At the r2SCAN level, antiperovskite La3AlN (No. 221) shows a νH of 0.230, a polycrystalline longitudinal elastic wave velocity vl of 4.756 km/s, a polycrystalline shear wave velocity of 2.816 km/s and a ΘD (elastic) of 311.4 K.
According to LDA, zinc-blende CdTe (F-43m) has a νH of 0.349, a polycrystalline longitudinal elastic wave velocity vl of 3.320 km/s, a polycrystalline shear wave velocity of 1.600 km/s and a ΘD (elastic) of 166.0 K. Experiment gives it a Poisson's ratio of 0.41 (zincblende), a longitudinal speed of sound of 3.08 km/s, a transverse speed of sound of 1.7 km/s (zincblende, 300 K) and a Debye temperature of 160.8 K (from elastic constants, limit T to 0 K).
According to PBE, rocksalt scandium(III) nitride (No. 225) has a νH of 0.190, a polycrystalline longitudinal elastic wave velocity vl of 9.788 km/s, a polycrystalline shear wave velocity of 6.059 km/s and a ΘD (elastic) of 881.9 K. Measurements on ScN (Fm-3m) find a Debye temperature of 721 K.
At the PBE level, LiF (Fm-3m) shows a νH of 0.218, a polycrystalline longitudinal elastic wave velocity vl of 7.112 km/s, a polycrystalline shear wave velocity of 4.269 km/s and a ΘD (elastic) of 691.7 K. Measurements on it find a Poisson's ratio of 0.214, a longitudinal speed of sound of 7.323 km/s (isotropic speed), a transverse speed of sound of 4.285 km/s (rock salt, 297 K, adiabatic, Hill average from single-crystal constants, resonance) and a Debye temperature of 730 K.
At the PBEsol level, rocksalt magnesium selenide (No. 225) (at 4.5 GPa) shows a νH of 0.240, a polycrystalline longitudinal elastic wave velocity vl of 5.820 km/s, a polycrystalline shear wave velocity of 3.405 km/s and a ΘD (elastic) of 421.0 K.
According to rev-vdW-DF2, inverse perovskite Sc3InC has a νH of 0.174, a polycrystalline longitudinal elastic wave velocity vl of 6.772 km/s, a polycrystalline shear wave velocity of 4.254 km/s and a ΘD (elastic) of 526.5 K.
According to PBEsol, zincblende mercury(II) selenide has a νH of 0.373, a polycrystalline longitudinal elastic wave velocity vl of 2.969 km/s, a polycrystalline shear wave velocity of 1.337 km/s and a ΘD (elastic) of 146.1 K. Experimentally, it has a Poisson's ratio of 0.361 (isotropic average of measured elastic constants) and a Debye temperature of 151 K.
According to PBEsol, caesium silver antimony chloride double perovskite has a νH of 0.345, a polycrystalline longitudinal elastic wave velocity vl of 3.367 km/s, a polycrystalline shear wave velocity of 1.637 km/s and a ΘD (elastic) of 177.3 K.
According to PBEsol, CuZnP (F-43m) has a νH of 0.351, a polycrystalline longitudinal elastic wave velocity vl of 5.128 km/s, a polycrystalline shear wave velocity of 2.459 km/s and a ΘD (elastic) of 336.8 K.
At the LDA level, YRh3Al (No. 221) shows a νH of 0.373.
According to PET-OMAD-S (machine-learned potential), B1 strontium monosulfide has a νH of 0.241, a polycrystalline longitudinal elastic wave velocity vl of 5.023 km/s, a polycrystalline shear wave velocity of 2.934 km/s and a ΘD (elastic) of 324.5 K.
At the PBE level, NaCl-type rubidium iodide shows a νH of 0.280, a polycrystalline longitudinal elastic wave velocity vl of 2.173 km/s, a polycrystalline shear wave velocity of 1.201 km/s and a ΘD (elastic) of 106.3 K. As measured, it has a Poisson's ratio of 0.303 (rock salt, 298 K, Hill average of measured single-crystal constants, ultrasonic pulse), a longitudinal speed of sound of 2.231 km/s (NaCl structure, polycrystal, derived from elastic constants and density, VRH average), a transverse speed of sound of 1.2 km/s (at 298 K) and a Debye temperature of 102 K (from elastic constants).
At the PBEsol level, ZB indium monophosphide (-2.4% uniaxial strain along [111]) shows a νH of 0.302, a polycrystalline longitudinal elastic wave velocity vl of 4.836 km/s, a polycrystalline shear wave velocity of 2.574 km/s and a ΘD (elastic) of 292.4 K. Experimentally, unstrained InP (F-43m) has a Poisson's ratio of 0.36. Experimentally, unstrained InP (zincblende, F-43m) has a longitudinal speed of sound of 5.13 km/s (300 K), a transverse speed of sound of 3.1 km/s (300 K) and a Debye temperature of 321 K (300 K).
According to PBE, rocksalt sodium hydride has a νH of 0.175, a polycrystalline longitudinal elastic wave velocity vl of 5.904 km/s, a polycrystalline shear wave velocity of 3.706 km/s and a ΘD (elastic) of 502.6 K.
At the PBEsol level, YP (Fm-3m) shows a νH of 0.224, a polycrystalline longitudinal elastic wave velocity vl of 6.205 km/s, a polycrystalline shear wave velocity of 3.700 km/s and a ΘD (elastic) of 435.3 K.
According to PBEsol, W2CoNi (Pmmm) has a νH of 0.304, a polycrystalline longitudinal elastic wave velocity vl of 5.489 km/s, a polycrystalline shear wave velocity of 2.911 km/s and a ΘD (elastic) of 413.8 K.
According to PBEsol, B1 lithium hydride has a νH of 0.068, a polycrystalline longitudinal elastic wave velocity vl of 10.82 km/s, a polycrystalline shear wave velocity of 7.367 km/s and a ΘD (elastic) of 1204 K. Experiment gives it a Poisson's ratio of 0.106 (isotropic average of measured elastic constants), a longitudinal speed of sound of 10.67 km/s (polycrystal, 298 K, 6Li isotope, ultrasound), a transverse speed of sound of 6.83 km/s (polycrystal, 298 K, 7Li isotope, Voigt average of single-crystal constants, ultrasound) and a Debye temperature of 953 K (0 to 300 K, calorimetric, 7LiH, average over temperature range).
According to revPBE+D3, cubic BaCl2 (Fm-3m) has a νH of 0.327, a polycrystalline longitudinal elastic wave velocity vl of 3.523 km/s, a polycrystalline shear wave velocity of 1.785 km/s and a ΘD (elastic) of 183.8 K.
At the PBE level, β-carborundum (at 4 GPa) shows a νH of 0.173, a polycrystalline longitudinal elastic wave velocity vl of 12.22 km/s, a polycrystalline shear wave velocity of 7.684 km/s and a ΘD (elastic) of 1157 K. In experiments on SiC (3C, F-43m) at ambient pressure, the Debye temperature is 1200 K. In experiments on SiC (cubic, F-43m) at ambient pressure, the longitudinal speed of sound is 11.2 km/s. In experiments on SiC (phase not stated) at ambient pressure, the transverse speed of sound is 7700 m/s (ceramic, hot-pressed). In experiments on SiC (β, F-43m) at ambient pressure, the Poisson's ratio is 0.17.
At the LDA level, zinc-blende CdSe (F-43m) shows a νH of 0.370, a polycrystalline longitudinal elastic wave velocity vl of 3.716 km/s, a polycrystalline shear wave velocity of 1.686 km/s and a ΘD (elastic) of 187.8 K. Measurements on CdSe (P63mc) find a Poisson's ratio of 0.37, a longitudinal speed of sound of 3.86 km/s (single crystal, 300 K, piezoelectrically active mode), a transverse speed of sound of 1.59 km/s and a Debye temperature of 180 K.
According to PBEsol, Ag (Fm-3m) has a νH of 0.364, a polycrystalline longitudinal elastic wave velocity vl of 3.937 km/s, a polycrystalline shear wave velocity of 1.820 km/s and a ΘD (elastic) of 239.2 K. As measured, it has a Poisson's ratio of 0.37 (fcc, annealed), a longitudinal speed of sound of 3.65 km/s (polycrystal, 295 K), a transverse speed of sound of 1.61 km/s (polycrystal, 295 K) and a Debye temperature of 215 K (representative value).
According to PET-OMAD-S (machine-learned potential), cubic gallium monophosphide has a νH of 0.259, a polycrystalline longitudinal elastic wave velocity vl of 5.764 km/s, a polycrystalline shear wave velocity of 3.286 km/s and a ΘD (elastic) of 399.9 K. Measurements on GaP (F-43m) find a Poisson's ratio of 0.31 (single crystal), a longitudinal speed of sound of 6.32 km/s (298 K), a transverse speed of sound of 3.75 km/s and a Debye temperature of 460 K (zincblende, 0 K).
At the PBEsol level, galena (lead monosulfide) shows a νH of 0.270, a polycrystalline longitudinal elastic wave velocity vl of 3.643 km/s, a polycrystalline shear wave velocity of 2.043 km/s and a ΘD (elastic) of 229.4 K. Experiment gives PbS (Fm-3m) a Poisson's ratio of 0.27 (polycrystal, PECS sintered), a longitudinal speed of sound of 3450 m/s (300 K, ultrasonic pulse-echo), a transverse speed of sound of 1910 m/s (NaCl type) and a Debye temperature of 227 K (cubic, single crystal).
At the PBEsol level, rocksalt rubidium hydride (No. 225) shows a νH of 0.205, a polycrystalline longitudinal elastic wave velocity vl of 2.983 km/s, a polycrystalline shear wave velocity of 1.817 km/s and a ΘD (elastic) of 201.7 K.